LDA gives MnFe2Al (I4/mmm) ((100) biaxial strain, ε = -0.75%) a net magnetization of 0.0 μB/atom. Experimentally, unstrained MnFe2Al (Fm-3m) has a saturation moment per atom of 0.395 μB (magnetization).

SCAN gives TiSiCSn (R3m) a mean density of states in a window of roughly ±0.2 eV centred on E_F of 0.491 states/eV per atom, a ⟨v_F⟩ of 2.905 10⁵ m/s, an electron spin polarization in an energy window around E_F of 51.53 % and a largest local spin magnetic moment μ_spin of 0.362 μ_B.

PBE predicts that Al2PAs (C2) has a mean atomic volume of 22 Å³ per atom.

LDA gives W2TeO9 (Cmmm) (strained +4.5% in shear between [001] and [010]) a calculated minimum direct band gap of 1.271 eV.

PBEsol gives YLuSi2O7 (C2) a mean atomic volume of 13 Å³ per atom.

HSE06@PBE predicts that SiGe (P6_3/mmc) has a calculated band gap E_g of 1.0 eV. Experiment gives Si0.5Ge0.5 (alloy, amorphous) an optical gap of 1.43 eV (film, hydrogenated a-Si,Ge:H, about 50 at.% Ge, magnetron sputtered, Tauc plot).

LDA predicts that Ge4ScBi3Te10 (Pm) ((001) biaxial strain, ε = +0.75%) (remark: doubtful) has a calculated band gap E_g of 0.4 eV.

LDA gives SiSn (R-3m) a mean atomic volume of 26 Å³ per atom.

r²SCAN predicts that GeSi3C6 (R3m) (at 4 GPa) has a mean density of states in a window of roughly ±0.2 eV centred on E_F of 0.190 states/eV per atom.

r2SCAN+rVV10 predicts that Hf3CN2 (Cmcm) has a mean density of states in a window of roughly ±0.4 eV centred on E_F of 0.226 states/eV per atom.

r²SCAN predicts that Cd10SSe9 (Cm) (+3% shear strain between [010] and [100]) has an electron effective mass m* of 0.10 m0.

mBJ predicts that Mg3Y2As4 (P-43m) ((001) biaxial strain, ε = +0.75%) has an electron effective mass m* of 0.51 m0.

B3LYP predicts that AgLaNb2O7 (I-4m2) (at 10 GPa) has a calculated band gap E_g of 2.0 eV.

PBE predicts that Sn5GeSi2 (Cm) has a mean density of states in a window of roughly ±0.2 eV centred on E_F of 0.048 states/eV per atom.

PBE predicts that ZrSi (Fm-3m) (on the lattice of ZrAs) has a B_0 of 97 GPa.

PBEsol gives WMo6C7 (P-6m2) (+1.6% biaxial strain in the (11-20) plane) a mean density of states in a window of roughly ±0.4 eV centred on E_F of 0.215 states/eV per atom, a strain energy of 12.94 meV/atom and an average in-plane stress (σ_xx + σ_yy)/2 (tensile > 0) of 12.81 GPa.